According to PET-OMat-S (machine-learned potential), palladium silicide (Fm-3m) (+1.5% biaxial strain in the (001) plane, other dimensions held) (remark: without LO-TO splitting) has a maximum zone-center phonon frequency (no LO-TO splitting) of 287 1/cm.
At the MACE-MPA-0 (machine-learned potential) level, CoPt2NiSi4 (Pm) (remark: without LO-TO splitting) shows a maximum zone-center phonon frequency (no LO-TO splitting) of 382 1/cm.
At the DFT (PBE) level, t-zirconia (-2.4% biaxial strain in the (001) plane) (remark: without LO-TO splitting) shows a maximum zone-center phonon frequency (no LO-TO splitting) of 670 1/cm. Experiment gives unstrained ZrO2 (tetragonal, P42/nmc) a highest zone-centre phonon of 648 cm⁻¹ (powder, Raman spectroscopy).
According to rev-vdW-DF2, HfSSe (P3m1) (+1.5% biaxial strain in the (0001) plane) (remark: without LO-TO splitting) has a maximum zone-center phonon frequency (no LO-TO splitting) of 284 1/cm.
According to DFT-LDA, InBSb2 (Pmma) (remark: without LO-TO splitting) has a maximum zone-center phonon frequency (no LO-TO splitting) of 694 1/cm.
According to DFT (PBE), B2 WMo (Pm-3m) (remark: without LO-TO splitting) has a maximum zone-center phonon frequency (no LO-TO splitting) of 182 1/cm.
According to PET-MAD-S 1.6 (machine-learned potential), Y2ZrNb (Pmm2) (remark: doubtful: it relaxed to a cell whose proportions differ from the given one's by over 8%; without LO-TO splitting) has a maximum zone-center phonon frequency (no LO-TO splitting) of 173 1/cm.
At the CHGNet 0.3.0 (machine-learned potential) level, MoSi2-type Cr2Al (-1% uniaxial strain along [110]) (remark: without LO-TO splitting) shows a maximum zone-center phonon frequency (no LO-TO splitting) of 323 1/cm.